1. PdNiSi2 in Pmn21, +1% uniaxial strain along [001]: DFT (LDA) (remark: doubtful) density of states N(E) averaged over approximately EF ± 0.2 eV 0.249 states/eV per atom
2. AuIn2 in R3m: rSCAN density of states N(E) averaged over approximately EF ± 0.2 eV 0.419 states/eV per atom, mean Fermi speed 11.12 10⁵ m/s
3. L12 NbCo3 in Pm-3m, under biaxial strain of -3% in the (001) plane, other dimensions fixed: SCAN density of states N(E) averaged over approximately EF ± 0.2 eV 0.663 states/eV per atom, mean Fermi speed 3.224 10⁵ m/s
4. ordered Sn0.25Ge0.75 in C2/m: DFT (LDA) (remark: doubtful) density of states N(E) averaged over approximately EF ± 0.2 eV 0.059 states/eV per atom
5. ZnMnSSe in R3m: AM05 (remark: not the ground state) density of states N(E) averaged over approximately EF ± 0.2 eV 0.160 states/eV per atom, mean Fermi speed 2.772 10⁵ m/s, near-EF spin polarization 20.61 %, maximum atom-resolved spin moment 4.350 μ_B
6. CaF2-type nickel disilicide: DFT-PBEsol density of states N(E) averaged over approximately EF ± 0.2 eV 0.298 states/eV per atom, mean Fermi speed 6.610 10⁵ m/s
7. MnFe2Co2 in Fmmm, (001) in-plane biaxial strain of -1%: DFT-PBE density of states N(E) averaged over approximately EF ± 0.2 eV 1.356 states/eV per atom, near-EF spin polarization -16.51 %, maximum atom-resolved spin moment 2.295 μ_B, strain energy Es 2.790 meV atom⁻¹, average in-plane stress (tensile positive) -4.053 GPa
8. O3-sodium nickelate in R-3m: DFT-PBEsol density of states N(E) averaged over approximately EF ± 0.2 eV 0.548 states/eV per atom, mean Fermi speed 1.363 10⁵ m/s, near-EF spin polarization 99.53 %, maximum atom-resolved spin moment 0.725 μ_B [expt.: NaNiO2 (monoclinic Jahn-Teller distorted layered structure, C2/m): ordered moment = 1 μB (powder, for Ni, neutron diffraction)]
9. MnFePd3Ni3 in Pmmm, P = 4.5 GPa: DFT-PBEsol density of states N(E) averaged over approximately EF ± 0.2 eV 0.675 states/eV per atom, near-EF spin polarization -35.78 %, maximum atom-resolved spin moment 3.580 μ_B
10. CsCl-type cobalt monosilicide in Pm-3m, cell parameters taken from CoAl: DFT-PBEsol density of states N(E) averaged over approximately EF ± 0.2 eV 0.856 states/eV per atom, mean Fermi speed 2.551 10⁵ m/s, near-EF spin polarization -55.97 %, maximum atom-resolved spin moment 0.608 μ_B
11. ordered CdS0.75Se0.25 in C2/m, (001) in-plane biaxial strain of -1.5%: PBEsol+D3(BJ) density of states N(E) averaged over approximately EF ± 0.2 eV 0.082 states/eV per atom
12. ZrOHCl in Pmm2, (001) in-plane biaxial strain of -0.8%: PW91 density of states N(E) averaged over approximately EF ± 0.2 eV 0.594 states/eV per atom, mean Fermi speed 2.173 10⁵ m/s